Computed values

1. Al<sub>2</sub>Ba<sub>3</sub>Sb<sub>4</sub> (space group #58): hybrid DFT (HSE06) formation energy per atom -0.88 eV per atom
2. BaSrPtZn (space group R3m): rev-vdW-DF2 atomic volume 34.2 Å^3/atom
3. Cu<sub>2</sub>Se<sub>3</sub>SiTeZn (space group #8): DFT (r2SCAN) lattice thermal conductivity κ<sub>a</sub> at 300 K from r2SCAN BTE calculations 5.48 W/m-K, κ<sub>ph</sub>(300 K) parallel to b from the Peierls–Boltzmann equation at the r²SCAN level 5.13 W/m-K, κ<sub>ph</sub> ∥ c (300 K, BTE, r2SCAN) 5.16 W/m-K, phonon MFP at 50% of cumulative κ<sub>L</sub> at 300 K from the Boltzmann transport equation with r2SCAN 133.5 nm, mean κ<sub>lat</sub> at 300 K with no phonon–isotope scattering (r2SCAN phonon BTE) 5.31 W/m-K, four-phonon scattering rate of heat-carrying phonons normalized to their total rate at 300 K (Boltzmann equation, r2SCAN functional) 12.1 %
4. Al<sub>2</sub>As<sub>5</sub>CuSi<sub>2</sub> (space group #5): DFT (r2SCAN) Young's modulus of elasticity 120 GPa
5. Be<sub>4</sub>LiPd (space group #216): phonons alone in PBEsol, at 300 K electron λ<sub>mfp</sub>(300 K) 8.6 nm
6. Ba<sub>2</sub>Ge<sub>2</sub>Te<sub>5</sub> (space group #33), (1 0 1)-oriented surface: r2SCAN+rVV10 γ<sub>surf</sub> 0.50 J m-2
7. O<sub>4</sub>SiW (space group #141), no spin: r2SCAN+U crystal density 7.23 g cm⁻³
8. F<sub>4</sub>KNaNb<sub>2</sub>O<sub>4</sub> (space group #62): r2SCANh formation energy per atom -3.10 eV per atom
9. As<sub>2</sub>PdSe<sub>2</sub> (space group #166), spin-orbit: if heavy: anisotropic Eliashberg theory in r2SCAN anisotropic Eliashberg T<sub>c</sub> (r2SCAN, with any spin-orbit correction) 1.2 K
10. Al<sub>2</sub>As<sub>3</sub>GaSi<sub>4</sub> (space group #160): hybrid DFT (HSE06) minimum direct CB1–CB2 splitting near the CBM (HSE06, up to 5 eV) 0.31 eV, limited electron density-of-states effective mass (HSE06) 1.98 m0
11. O<sub>7</sub>Pt<sub>3</sub>Zn (space group #31): r2SCAN+U atomic volume 11.3 Å^3/atom
12. CaLaAlSiO6 (space group F-43m): DFT (r2SCAN) first-step mass uptake from ice 2.7 %
13. K<sub>8</sub>Mo<sub>7</sub>O<sub>24</sub>Ta (space group #123): DFT (r2SCAN) bulk modulus 208 GPa
14. Ru<sub>2</sub>Si<sub>2</sub>Y (space group #139), (0 0 1)-oriented surface: r2SCAN+rVV10 γ<sub>surf</sub> 1.87 J m-2
15. NaSbZn (space group #62): hybrid DFT (HSE06) aa component of the lattice thermal conductivity tensor at 300 K (phonon Boltzmann equation, DFT-HSE06) 1.06 W/m-K, bb component of the lattice thermal conductivity tensor at 300 K (BTE with HSE06 force constants) 1.77 W/m-K, BTE-predicted c-direction phonon thermal conductivity κ<sub>ph</sub> at 300 K in HSE06 1.74 W/m-K, MFP below which phonons contribute 50% of κ<sub>lat</sub> at 300 K (HSE06, BTE) 9.7 nm, isotropic average of κ<sub>l</sub> at 300 K in the absence of isotopic disorder (HSE06 Boltzmann transport calculation) 1.53 W/m-K, 4-phonon scattering normalised by total scattering for heat-transporting modes at 300 K (phonon Boltzmann equation, HSE06 hybrid DFT) 10.0 % [experiment: NaSbZn (P4/nmm): thermal conductivity 1.5 W/(m K) (polycrystal, 100% dense, 295 K, less the electrons' part, total less Wiedemann-Franz part)]
16. CuNbZr (space group #129), spin-orbit: if heavy: anisotropic Eliashberg theory in r2SCAN anisotropic Eliashberg T<sub>c</sub> (r2SCAN, with any spin-orbit correction) 5.2 K